| compound | symmetry | functional | volume [Å³ per atom] | experimental value |
|---|---|---|---|---|
| La2MgO4 | Cmce, orthorhombic | hybrid DFT (HSE06) | 13.7 | - |
| CaB2C6 | Cmmm, orthorhombic | DFT (r2SCAN) | 11.5 | - |
| PbSc2S4 | Pnma, orthorhombic | hybrid DFT (HSE06) | 21.6 | volume 21.40 Å³/atom (diffraction) |
| GeV4Se8 | I-4m2, tetragonal | DFT (r2SCAN) | 21.6 | - |
| HfTa4Re5 | P4/mmm, tetragonal | DFT (r2SCAN) | 16.4 | - |
| Nd2CoN3 | Immm, orthorhombic | DFT (r2SCAN) | 13.9 | - |
| Fe7Ir | Im-3m, cubic | DFT (r2SCAN) | 12.2 | - |
| angelellite (Fe4O3(AsO4)2) | - | r2SCAN+U | 11.2 | volume 11.08 Å³/atom (diffraction) |
| L12 FePt3 | Pm-3m, cubic | DFT (r2SCAN) | 14.7 | volume 14.42 Å³/atom (diffraction) |
| Sr2Au3Bi | P21/m | r2SCAN+rVV10 | 26.1 | - |
| Ba2NdAlO5 | P2_1, monoclinic | r2SCAN+rVV10 | 16.5 | - |
| ScInS3 | Fddd, orthorhombic | DFT (r2SCAN) | 22.2 | - |